compound  space group  system  theory  result  experiment
monoclinic TaBiBa2O6  -  +0.75% uniaxial strain along [001]  r2SCAN meta-GGA  calculated smallest direct gap 2.827 eV  TaBiBa2O6 (R-3): band gap = 3.2 eV (film, 40 nm, optical absorption)
CdLaCsSe3  Cmcm, no. 63  -  HSE06 hybrid DFT  calculated smallest direct gap 3.051 eV  -
Pb3O4  Pbam, no. 55  at 9 GPa  HSE06 hybrid DFT  calculated smallest direct gap 1.702 eV; harmonic mean of the directional hole effective masses 0.300 m_0  -
ordered GeZr0.5Ti0.5O3  Pm, no. 6  -  HSE06 hybrid DFT  calculated smallest direct gap 3.867 eV  -